Simulation summary

LDA predicts that Rb3SeF (Pm-3m) has an energy of formation of -1.8 eV/atom. r2SCAN+SOC predicts that NiAs-type scandium monotelluride (+1.5% uniaxial strain along [11-20]) (remark: doubtful) has a mean Fermi velocity of 2.874 10⁵ m/s. GFN1-xTB (tight binding) predicts that gallium(III) arsenide (+0.75% shear strain between [110] and [001]) has a lowest optical phonon at the zone centre (negative if imaginary) of 211.5 cm⁻¹. r²SCAN predicts that In2Ga2NSb3 (P3m1) (+3.6% shear strain between [11-20] and [0001]) has a mean distance to the nearest neighbour of 2.472 Å, a shortest distance from In to its first shell of neighbours of 2.144 Å and a longest distance from In to its first shell of neighbours of 2.488 Å. r²SCAN gives Hf3SnO8 (hafnium tin oxide) (P2) a calculated band gap of 4.4 eV. r²SCAN gives BaRaCaWO6 (F-43m) a lowest optical phonon at the zone centre (negative if imaginary) of 19.22 cm⁻¹, a mean electronic relative permittivity of 4.181, a long-wavelength refractive index (mean over directions) of 2.045 and a birefringence (extraordinary less ordinary index) of 0.000. PBEsol predicts that germania (I4_1/amd) has a calculated band gap of 2.4 eV. When GeO2 (amorphous) is measured, the optical gap is 5.6 eV (absorption edge, fused glass). r²SCAN gives anti-Ruddlesden-Popper Ca4Sb2O (I4/mmm) a volume of 26 Å³/atom. Experimentally, it has a volume of 25.53 Å³/atom (diffraction). PBEsol predicts that NaIrS2 (sodium iridium sulfide) (R3m) has a bulk modulus of 77 GPa. HSE06 gives LaCrO3 (R-3c) (remark: not the ground state) a net moment of 0.6 μB/atom. r²SCAN predicts that RbTaF3 (rubidium tantalum fluoride) (Pm-3m) (remark: doubtful: the cells may be in different spin or electronic states, so their differences needn't come from the stated change) has a density of 6.714 g/cm³, a mean distance to the nearest neighbour of 2.333 Å, a lattice constant a of 4.309 Å and a mean distance from the Ta site to its 6 nearest neighbours of 2.154 Å. PET-OMat-S (machine-learned potential) gives intermetallic TiNb2Al9 (Fmmm) a volume of 16 Å³/atom. SevenNet-l3i5 (machine-learned potential) predicts that IrPtNi2Si2 (P4mm) has an elastic constant C44 of 39.16 GPa, a Poisson's ratio (Hill average) of 0.402, a longitudinal speed of sound in a polycrystal of 5.283 km/s, a transverse speed of sound in a polycrystal of 2.142 km/s and an elastic Debye temperature of 308.8 K. LDA gives Ba3SrC8 (barium strontium carbide) (C2) a volume of 21 Å³/atom. HSE06 predicts that intermetallic Ta3MoCo2 (Fmm2) (remark: without LO-TO splitting) has a top optical phonon of 356 cm-1. PBEsol predicts that Cd3HgS3Se (Pm) has a mean electron mass of 0.06 m_e. r²SCAN predicts that KGaSnS4 (potassium gallium tin sulfide) (I-4) (+1.5% biaxial strain in the (001) plane) has a static permittivity of 8. r²SCAN predicts that Y2HfN3 (yttrium hafnium nitride) (I4/mmm) has a lattice constant a of 3.371 Å, a lattice constant c of 14.23 Å, a density of 8.181 g/cm³ and a mean distance to the nearest neighbour of 2.291 Å. HSE06 predicts that CdZnS2 (cadmium zinc sulfide) (P3m1) (+2% biaxial strain in the (0001) plane) has a calculated smallest direct gap of 2.329 eV. LDA predicts that cesium tribromide (R-3m) has an energy of formation of -1.4 eV/atom. When CsBr3 (Pnma) is measured, the formation enthalpy is -432.6 kJ/mol, or -1.121 eV/atom (298.15 K, National Bureau of Standards evaluation of measurements). r²SCAN predicts that SrAu2Ga (R-3m) has a volume of 24 Å³/atom. r2SCAN+SOC gives Hf6NiGe2 (hafnium nickel germanide) (P-62m) a volume of 19 Å³/atom. PET-OMAD-S (machine-learned potential) gives Ba2SnS3 (barium tin sulfide) (P-3m1) a bulk modulus of 50 GPa. PBEsol predicts that MoNiCu2 (P4mm) (remark: without LO-TO splitting) has a top optical phonon of 276 cm-1.